{"formula": "ordered InP₀.₃₇₅As₀.₁₂₅Sb₀.₅", "sg": "Pm", "case": "As_{Sb}× center (site 1 of 4), 32-atom cell, from the pure elements", "xc": "DFT-PBEsol", "E_form [eV]": -0.3}
{"formula": "Hf₅Pt₃", "sg": "P6₃/mcm", "case": "Hfᵢ× center, 32-atom cell, Hf-rich", "xc": "r2SCAN+SOC", "remark": "doubtful: it includes the strain energy of another functional's geometry", "E_form [eV]": 3.4}
{"formula": "orthorhombic BeSiN₂", "case": "Ga_{Si} center, 1 in 16", "xc": "DFT-r2SCAN", "a-axis length [Å]": 4.993, "b lattice parameter [Å]": 5.744, "cell parameter along the c axis [Å]": 4.688, "mean dopant–neighbour distance over the 4 closest atoms [Å]": 1.894, "volume change per atom [%]": 0.814}
{"formula": "NbWS₂Se₂", "sg": "Cm", "xc": "OFR2", "mean density of states in a window of roughly ±0.4 eV centred on E_F [states/eV per atom]": 0.425}
{"formula": "Hf₃Ti₃Ge₂Si(101̄0) slab", "sg": "P6̄2m", "case": "6.0 Å film", "xc": "optB88-vdW", "remark": "doubtful: it includes the strain energy of another functional's geometry", "surface energy [J/m^2]": 2.3}
{"formula": "Sn4SbAs2", "sg": "I-42m", "xc": "r2SCAN+D3(BJ)", "formation energy [eV atom⁻¹]": 0.0}
{"formula": "CrN₂", "sg": "P6̄m2", "case": "V_{Cr}× center, 36-atom cell, N-rich", "xc": "DFT (LDA)", "remark": "doubtful: it includes the strain energy of another functional's geometry", "E_form [eV]": 4.4}
{"formula": "NaZn₇O₈", "sg": "P4̄m2", "case": "far pair", "xc": "DFT-HSE06", "remark": "doubtful: it includes the strain energy of another functional's geometry", "defect–defect interaction energy (negative if attractive) [eV]": 0.086}
{"formula": "MgAg₂GeSe₄", "sg": "I4̄", "case": "Zn_{Ag} center (site 2 of 2), 1 in 8", "xc": "DFT-r2SCAN", "a-axis length [Å]": 5.971, "cell parameter along the c axis [Å]": 11.56, "mean dopant–neighbour distance over the 4 closest atoms [Å]": 2.495, "volume change per atom [%]": -0.272}
{"formula": "Y8PSe4S3", "sg": "R-3m", "case": "neutral C interstitial, 32-atom cell", "xc": "DFT-HSE06", "mean density of states in a window of roughly ±0.4 eV centred on E_F [states/eV per atom]": 0.302}
{"formula": "ScFeAl₂", "sg": "P4/mmm", "xc": "DFT-r2SCAN", "mean density of states in a window of roughly ±0.2 eV centred on E_F [states/eV per atom]": 0.417, "mean magnitude of the group velocity on the Fermi surface [10⁵ m/s]": 4.287, "degree of spin polarisation around E_F [%]": 5.19, "maximum local spin moment [μ_B]": 2.341}
{"formula": "TaRuSi", "sg": "Pnma", "xc": "DFT-HSE06", "computed band gap [eV]": 0.0, "experiment": "TaRuSi (Ima2): band gap = 0 eV (a metal, no gap)"}
{"formula": "Sn2HgS3", "sg": "I4/mmm", "case": "neutral Hg vacancy, 30-atom cell, from the pure elements", "xc": "r2SCAN+SOC", "remark": "doubtful: it includes the strain energy of another functional's geometry", "E_form [eV]": -0.3}
{"formula": "Hf₂TaIr", "sg": "P4/mmm", "case": "Ta_{Ir}× center, 32-atom cell", "xc": "HSE03", "mean density of states in a window of roughly ±0.4 eV centred on E_F [states/eV per atom]": 0.783}
{"formula": "Nb₅IrRh₄(110) slab", "sg": "P4/mmm", "case": "8.0 Å film", "xc": "GAM", "vacuum work function [eV]": 4.2}
{"formula": "K₄BaU₃O₁₂", "sg": "Im3̄m", "case": "Nb_{U} center, 1 in 6", "xc": "DFT-PBEsol", "a-axis length [Å]": 8.727, "mean dopant–neighbour distance over the 2 closest atoms [Å]": 1.905, "volume change per atom [%]": -1.960}
{"formula": "Ag₄Cu(100) slab", "sg": "C2/m", "case": "9.4 Å film", "xc": "DFT (LDA)", "mean density of states in a window of roughly ±0.2 eV centred on E_F [states/eV per atom]": 0.279}
{"formula": "Mo3Ir", "sg": "Pm-3n", "case": "Cd substituting for Mo, 1 in 24", "xc": "DFT-HSE06", "mean density of states in a window of roughly ±0.4 eV centred on E_F [states/eV per atom]": 0.678}
{"formula": "Hf₂Rh₆C(111) slab", "sg": "Fm3̄m", "case": "18.3 Å film", "xc": "DFT-PBEsol", "mean density of states in a window of roughly ±0.2 eV centred on E_F [states/eV per atom]": 0.819}
{"formula": "ordered In₀.₇₅Al₀.₂₅P₀.₇₅Sb₀.₂₅", "sg": "Pm", "case": "Al_{In}× center (next to 4 P), 32-atom cell, from the pure elements", "xc": "DFT-HSE06", "remark": "doubtful: it includes the strain energy of another functional's geometry", "E_form [eV]": -0.3}
{"formula": "ScGeTe₃", "case": "I_{Te} center (next to 3 Ge and 3 Sc) in a sheet, 1 in 12", "xc": "DFT-r2SCAN", "a-axis length [Å]": 4.020, "b lattice parameter [Å]": 7.328, "thickness t measured between outermost atomic centres [Å]": 7.225, "mean dopant–neighbour distance over the 6 closest atoms [Å]": 3.202, "relative change in area per atom [%]": 1.493}
{"formula": "Y₂NiZn(110) slab", "sg": "P4/mmm", "case": "7.2 Å film", "xc": "DFT (LDA)", "mean density of states in a window of roughly ±0.2 eV centred on E_F [states/eV per atom]": 0.870}
{"formula": "ordered ZrS₁.₅Se₀.₅", "sg": "C2/m", "case": "P_{Se} center, 1 in 6", "xc": "rVV10", "computed widest band gap in the vicinity of the Fermi level [eV]": 0.496, "computed E_LUMO − E_HOMO [eV]": 0.000}
{"formula": "PbCd₄Te₅", "sg": "Imm2", "xc": "DFT-HSE06", "computed lowest direct bandgap [eV]": 2.050}
{"formula": "Ga₅AlP₄Sb₂", "sg": "Pmm2", "xc": "DFT-HSE06", "computed widest band gap in the vicinity of the Fermi level [eV]": 1.026, "computed E_LUMO − E_HOMO [eV]": 1.026}
{"formula": "Sr₈PtBi₅", "sg": "I4̄", "case": "Nᵢ× center, 28-atom cell, from the pure elements", "xc": "DFT-r2SCAN", "E_form [eV]": 0.0}
{"formula": "PtSe₂", "case": "Al_{Pt} center in a sheet, 1 in 12", "xc": "DFT-PBEsol", "vacuum work function [eV]": 5.7}
{"formula": "CsTlZn2Sb2", "sg": "P-3m1", "case": "(11-20) surface, 9.0 Å film", "xc": "HISS", "computed lowest direct bandgap [eV]": 1.191}
{"formula": "Au₄Ag₇Sb", "sg": "C2/m", "case": "V_{Ag}× center (site 3 of 4), 36-atom cell", "xc": "DFT-r2SCAN", "mean density of states in a window of roughly ±0.4 eV centred on E_F [states/eV per atom]": 0.256}
{"formula": "KCdFBr2", "sg": "P21/m", "xc": "DFT-PBEsol", "formation energy [eV atom⁻¹]": -1.7}
{"formula": "YNiAl3", "sg": "Pnma", "case": "(001) surface, 21.1 Å film", "xc": "DFT-PBEsol", "vacuum work function [eV]": 3.0}
{"formula": "BaZnGa", "sg": "P6₃/mmc", "case": "V_{Ga}× center, 24-atom cell", "xc": "DFT-r2SCAN", "mean density of states in a window of roughly ±0.4 eV centred on E_F [states/eV per atom]": 0.735}